{"formula": "La3RuPb", "sg": "Pnma", "case": "pH: 7", "xc": "a Pourbaix diagram (r²SCAN, with tabulated energies of ions and oxides)", "Pourbaix decomposition energy at pH 7 and 0 V [eV/atom]": 3.14, "fraction of atoms, not counting oxygen and hydrogen, that pass into solution or the gas phase at pH 7 and a potential of 0 V [%]": 60, "volume ratio of oxygen-containing solid products to the parent phase at pH 7 and 0 V": 0.0}
{"formula": "delta-YH2", "sg": "Fm-3m", "case": "pH: 7", "xc": "a Pourbaix diagram (r²SCAN, with tabulated energies of ions and oxides)", "Pourbaix decomposition energy at pH 7 and 0 V [eV/atom]": 1.44, "fraction of atoms, not counting oxygen and hydrogen, that pass into solution or the gas phase at pH 7 and a potential of 0 V [%]": 100, "volume ratio of oxygen-containing solid products to the parent phase at pH 7 and 0 V": 0.0}